Simulation summary

β-ZrNCl, -3% biaxial strain parallel to (0001)
functional: LDA
calculated energy band gap: 1.74 eV
observed: unstrained ZrNCl (R-3m): band gap = 3.0 eV

tetragonal GdFe2Ge2 (space group I4/mmm, No. 139)
functional: GGA-PBE
calculated energy band gap: 0.00 eV

monoclinic Sn2GeSi3Sb8 (space group Pm, No. 6)
functional: GGA-PBEsol
density of electronic states g(E) within roughly 0.4 eV on either side of the Fermi level: 0.309 states/eV per atom

MgHg3S4 (space group Amm2)
functional: GGA-PBE
crystal density: 6.057 g/cc
average nearest-neighbor distance ⟨d_NN⟩: 2.535 Å
lattice constant a: 4.197 Å

orthorhombic NiVAs2 (space group Pmn21, No. 31)
functional: r²SCAN
remark: doubtful: it includes the strain energy of another functional's geometry
ΔE_f: -0.43 eV per atom

orthorhombic TiNbO4 (space group Cmmm, No. 65), uniaxially strained by -0.75% along [100]
functional: PET-MAD-S 1.6 (machine-learned potential)
cell volume per atom: 11.0 A^3/atom

monoclinic ZrGeSi4N8 (space group Pm, No. 6), -1.2% biaxial strain parallel to (001)
functional: PBE0@PBE
calculated energy band gap: 4.53 eV

tetragonal HfZrTiGeO8 (space group I-4, No. 82), uniaxially strained by +0.75% along [001]
functional: PET-MAD-S 1.6 (machine-learned potential)
strain energy: 0.559 meV/atom
σ (uniaxial, tension positive): 2.143 GPa

orthorhombic Ag2Ca2SbAs (space group Pmm2, No. 25)
functional: MACE-MPA-0 (machine-learned potential)
lowest zone-center optical phonon frequency (negative if imaginary): 39.89 cm⁻¹

tetragonal SnGeO4 (space group I-4m2, No. 119), uniaxially strained by -1.2% along [001]
functional: PET-OMAD-S (machine-learned potential)
strain energy: 0.805 meV/atom
σ (uniaxial, tension positive): -1.755 GPa

cubic HfNiSi (space group F-43m, No. 216), uniaxially strained by +1.5% along [001]
functional: optB86b-vdW
lowest zone-center optical phonon frequency (negative if imaginary): 235.5 cm⁻¹

rhombohedral B2NP (space group R3m, No. 160), uniaxially strained by +1.6% along [0001]
functional: GGA-PBEsol
strain energy: 3.884 meV/atom
σ (uniaxial, tension positive): 9.010 GPa

CdCl2-type CoCl2 (space group R-3m)
functional: LDA (VWN)
magnetic moment: 1.00 μB/atom

PtPdZn2 (space group Pmmm), +2% biaxial strain in the (001) plane
functional: GGA-PBE
remark: doubtful: it includes the strain energy of another functional's geometry
strain energy: -5.511 meV/atom

NaLaSbI (space group P4/mmm)
functional: GGA-PBE
crystal density: 4.860 g/cc
average nearest-neighbor distance ⟨d_NN⟩: 3.242 Å
lattice constant a: 4.585 Å
lattice parameter c: 6.674 Å
mean distance between the antimony site and the 6 closest atoms: 3.274 Å

orthorhombic W2CrS6O3 (space group Cmmm, No. 65)
functional: GGA-PBEsol
remark: doubtful
maximum site-projected spin moment: 2.469 μB

monoclinic CoPdNi2Si8 (space group Cm, No. 8), +1.6% biaxial strain parallel to (001)
functional: rev-vdW-DF2
density of electronic states g(E) within roughly 0.4 eV on either side of the Fermi level: 0.223 states/eV per atom

orthorhombic NbVO4 (space group Cmmm, No. 65)
functional: GGA-PBE
cell volume per atom: 11.2 A^3/atom

monoclinic TaNbV2O10 (space group Pm, No. 6)
functional: GGA-PBEsol
cell volume per atom: 12.9 A^3/atom

tetragonal TaNb4VN6 (space group P4/mmm, No. 123), pressure: 10 GPa
functional: GGA-PBEsol
cell volume per atom: 9.9 A^3/atom

tetragonal TiRuNiAl (space group P4mm, No. 99)
functional: PET-OMat-S (machine-learned potential)
cell volume per atom: 13.6 A^3/atom

NaTl-type LiIn
functional: optB86b-vdW
density of electronic states g(E) within roughly 0.2 eV on either side of the Fermi level: 0.235 states/eV per atom
mean magnitude of the group velocity on the Fermi surface: 6.022 10⁵ m/s

SnWS2Se2, 2D slab
functional: HSE
remark: doubtful: this k-mesh is coarse for a metal
work function Φ: 5.45 eV

NiFe2S4 (space group Fd-3m)
functional: PET-OMat-S (machine-learned potential)
ΔE_f: -0.44 eV per atom